According to GLLB-SC, SrHfO3 (Imma, orthorhombic) (uniaxial [100] strain of -1%) has a calculated lowest direct bandgap of 7.203 eV. As measured, SrHfO3 (Pnma) has a band gap of 6.1 eV (film, spectroscopic ellipsometry).

According to HSE06@PBE, TlCl (F-43m, cubic) has a calculated lowest direct bandgap of 4.199 eV. Experiment gives TlCl (Pm-3m) a smallest direct gap of 3.42 eV.

According to PBEsol0, ordered Si0.5Ge0.5 (Cm, monoclinic) (at 0.5 gigapascals) has a calculated lowest direct bandgap of 2.179 eV.

According to HSE06 hybrid DFT, a nanosheet of ordered WSe1.5S0.5 (+1% equibiaxial in-plane strain) has a calculated lowest direct bandgap of 2.128 eV.

According to SCC-DFTB (tight binding), cubic diamond (C) (shear strain of +3.6% between the [110] and [001] directions) has a calculated lowest direct bandgap of 6.347 eV. As measured, unstrained C (diamond, Fd-3m) has a smallest direct gap of 7.12 eV (natural diamond, onset of direct absorption, optical absorption).

According to optB88-vdW, ordered W0.75Mo0.25S2 (Imm2, orthorhombic) (uniaxial strain ∥ [100]: -3%, transverse dimensions constant) has a calculated lowest direct bandgap of 1.518 eV. Experimentally, W0.75Mo0.25S2 (alloy, P63/mmc) has a band gap of 2.27 eV (1 layer, 300 K, scanning tunnelling spectroscopy).

At the DFT (PBEsol) level, LaAgTa2O7 (I-4m2, tetragonal) (uniaxial [110] strain of +1%) shows a calculated lowest direct bandgap of 1.335 eV.

According to HSE06@PBE, wurtzite CdSe (P63mc) has a calculated lowest direct bandgap of 1.289 eV. In experiments on it, the band gap is 1.7 eV (bulk).

At the HSE06@PBE level, ordered Sn0.5Ge0.5Bi2Se4 (C2/m, monoclinic) (remark: doubtful: the step to a band edge, which was taken from another method's bands, may not hold here) shows a calculated lowest direct bandgap of 0.531 eV.

According to DFT (PBE), GaSc2N3 (P3m1, trigonal) has a calculated lowest direct bandgap of 2.058 eV.

According to DFT-LDA, WMoS4 (P-6m2) (-2% biaxial strain in the (0001) plane) has a calculated lowest direct bandgap of 1.799 eV. Experimentally, unstrained WMoS4 (alloy, P63/mmc) has a smallest direct gap of 1.85 eV (photoluminescence).

According to DFT (PBE), h-ScN has a calculated lowest direct bandgap of 1.174 eV. In the lab, ScN (rock-salt, Fm-3m) shows a smallest direct gap of 2.1 eV.